First-principles data

We ran r2SCAN on tetragonal Sr$_3$Ru$_2$Se$_7$ (space group I4/mmm) and found that its computed band gap is 0.00 eV.
We ran HSE06 on orthorhombic Hg$_3$Zn$_2$Se$_2$Te$_3$ (space group Imm2) and found that its computed band gap is 0.34 eV.
We ran HSE06+D3 on monoclinic Bi$_4$Te$_4$SeS (space group P2/m) (-1.5% uniaxial strain along [010]) and found that its computed band gap is 0.77 eV.
When triclinic AgAlClBr$_3$ (space group P1) is calculated with DD-r²SCANH, the computed band gap is 6.16 eV.
When cubic IrRuZnGa (space group F-43m) is calculated with r2SCAN, the computed band gap is 0.00 eV.
We ran HLE17 on CaCo7O12 (space group Im-3) (remark: not the ground state) and found that its computed band gap is 0.00 eV.
When rhombohedral NbS$_2$ (niobium disulfide) (space group R-3m) (+1.2% biaxial strain in the (0001) plane) is calculated with LDA, the computed band gap is 0.00 eV. Experiment gives unstrained NbS2 (phase not stated) a band gap of 0 eV (a metal, no gap).
When orthorhombic PbSe$_2$ (lead diselenide) (space group Pnma) is calculated with HSE06, the computed band gap is 0.47 eV.
We ran MS-B86bl on rhombohedral Bi$_3$SbTe$_6$ (space group R3m) and found that its computed band gap is 0.37 eV.
When monoclinic Ag$_2$Al$_2$S$_3$Te (space group C2) (-0.8% uniaxial strain along [001]) is calculated with HSE06, the computed band gap is 2.63 eV.
We ran DD-PBE0 on tetragonal Li$_2$O (lithium oxide) (space group P4$_2$/mnm) and found that its computed band gap is 6.66 eV. In the lab, Li2O (Fm-3m) shows an optical gap of 6.6 eV (optical absorption).
We ran PBEsol+DMFT on orthorhombic FeCo$_2$B (space group Pnma) (-0.5% biaxial strain in the (100) plane) and found that its computed band gap is 0.00 eV.
We ran HISS on rhombohedral Mn$_2$CrGeS$_6$ (space group R3) (+3% uniaxial strain along [0001]) and found that its computed band gap is 0.00 eV.
We ran HSEsol on trigonal SrCd$_2$N$_2$ (space group P-3m1) and found that its computed band gap is 0.49 eV.
We ran LDA on triclinic C$_6$H$_8$N$_{10}$O$_{10}$ (space group P-1) and found that its computed band gap is 2.49 eV.
We ran HSE12 on C2H6Zn (space group P21/c) (at 8 GPa) and found that its computed band gap is 5.28 eV.
When GeAt2 (space group P63mc) is calculated with HSE06, the computed band gap is 1.79 eV.
When Cd2SnSiAs4 (space group Aem2) is calculated with vdW-DF3-opt2, the computed band gap is 0.00 eV.
When tetragonal TiMoHfO$_9$ (space group P4mm) (on the lattice of TiMoIrO9) is calculated with HISS, the computed band gap is 0.00 eV.
We ran ωB97X on Sr3PbH2 (space group Cmcm) and found that its computed band gap is 3.86 eV.
When BaCaZn2Sn2 (space group Imm2) (at 2 GPa) is calculated with PBEsol, the computed band gap is 0.00 eV.
We ran HSE06 on tetragonal Pb$_4$GeSe$_2$Te$_3$ (space group I4mm) and found that its computed band gap is 1.08 eV.
When hexagonal URhIn (space group P-62m) (+0.5% biaxial strain in the (0001) plane) is calculated with HSE06, the computed band gap is 0.00 eV.
When rhombohedral RbCeTe$_2$ (space group R-3m) is calculated with r2SCAN, the computed band gap is 0.00 eV.